HSE06 hybrid DFT predicts that rocksalt CrN (remark: not the ground state) has a highest spin moment of any atom of 2.835 Bohr magnetons. Experimentally, it has an ordered moment of 2.4 μB (for Cr, in the orthorhombic phase below the Néel point, by neutron diffraction).
DFT (PBE) gives GeNi2O4 (space group I-42m) a highest spin moment of any atom of 1.509 Bohr magnetons. When GeNi2O4 (cubic, Fd-3m) is measured, the ordered moment is 2.2 μB (for Ni, 4.2 K).
DFT (PBE) gives A-site-ordered spinel CuGaCr4S8 (+2% axial strain along [111] at fixed cross-section) a highest spin moment of any atom of 2.697 Bohr magnetons and a strain energy Es of 3.065 meV atom⁻¹. When unstrained CuGaCr4S8 (F-43m) is measured, the ordered moment is 2.47 μB (for Cr, 2 K, powder neutron diffraction).
PBEsol+U gives CdCoF4 (space group Cmmm) a highest spin moment of any atom of 2.786 Bohr magnetons.